We ran DFT (PBEsol) on rhombohedral InAlO3 in R3c (+2% biaxial strain in the (0001) plane, other dimensions held) and found that its computed direct gap E_g,dir is 2.168 eV.
As measured, unstrained BaTiO3 (Pm-3m) has a band gap of 3.41 eV (thermal gap from high-temperature equilibrium conductivity (above 600 C), conductivity minimum vs PO2). We ran GW (G0W0@PBEsol) on cubic BaTiO3 in Pm-3m (+1.5% uniaxial strain along [001]) and found that its computed direct gap E_g,dir is 3.255 eV.
When monoclinic Ta3SbO10 in Pm (+1.5% uniaxial strain along [010]) is calculated with HSE06@PBE, the computed direct gap E_g,dir is 2.872 eV.
We ran HSE06@PBE on a sheet of GaSbBr6 and found that its computed direct gap E_g,dir is 3.039 eV.
We ran HSE06@PBE on alpha-soda ash (+3% biaxial strain in the (0001) plane) and found that its computed direct gap E_g,dir is 4.937 eV.
Experimentally, BP (F-43m) has a smallest direct gap of 4.25 eV (film, photo- and electroreflectance). When c-boron phosphide (-1.5% uniaxial strain along [111], other dimensions held) is calculated with PBE+D3(BJ), the computed direct gap E_g,dir is 3.278 eV.
When unstrained NaSbO3 (ilmenite, R-3) is measured, the band gap is 3.6 eV. We ran SCAN on brizziite (sodium antimonate) (+1.2% biaxial strain in the (0001) plane) and found that its computed direct gap E_g,dir is 3.055 eV.
As measured, unstrained Ti0.5Zr0.5O2 (alloy, Pbcn) has a band gap of 3.65 eV (diffuse reflectance at room temperature). When orthorhombic ordered Ti0.5Zr0.5O2 in Cmmm (on the lattice of HfZrO4) is calculated with GW (G0W0@PBE), the computed direct gap E_g,dir is 3.349 eV.
We ran DFT-LDA on tetragonal CdSnO2 in P4mm (remark: doubtful: it relaxed to a cell whose proportions differ from the given one's by over 8%) and found that its computed direct gap E_g,dir is 1.011 eV.
As measured, C (diamond, Fd-3m) has a smallest direct gap of 7.3 eV. When C in Ia-3 is calculated with HSE06 hybrid DFT, the computed direct gap E_g,dir is 3.549 eV.
We ran HSE06@PBE on orthorhombic Al2B2N3As in Pmm2 (at 2 GPa) and found that its computed direct gap E_g,dir is 1.681 eV.
When trigonal ordered Cd0.5Zn0.5O in P3m1 is calculated with HSEsol, the computed direct gap E_g,dir is 1.367 eV.
In experiments on In0.5Ga0.5N (alloy, wurtzite, P63mc), the band gap is 1.75 eV (film, 295 K, optical absorption). When monoclinic ordered In0.5Ga0.5N in Cm is calculated with revPBE, the computed direct gap E_g,dir is 0.485 eV.
When trigonal Ga2AlPAs2 in P3m1 (+0.5% biaxial strain in the (0001) plane) is calculated with GW (G0W0@PBE), the computed direct gap E_g,dir is 1.417 eV.
When trigonal Zr3S2Se4 in P-3m1 is calculated with RPBE, the computed direct gap E_g,dir is 0.926 eV.
We ran DFT (PBEsol) on delafossite CuLaO2 in R-3m and found that its computed direct gap E_g,dir is 2.419 eV.